First-principles data

According to r2SCAN, Zr₃B₄ [Immm, no. 71] has a volume per atom of 12.1 Å^3/atom. According to r2SCAN+rVV10, Bi3VO7 [P-1] has a volume per atom of 15.2 Å^3/atom. At the r2SCAN+U level, Mn₅O₈ [C2/m, no. 12] shows a volume per atom of 10.5 Å^3/atom. When it is measured, the volume is 10.42 Å³/atom (diffraction). According to r2SCAN, YAl₇N₈ [Cm, no. 8] has a volume per atom of 11.3 Å^3/atom.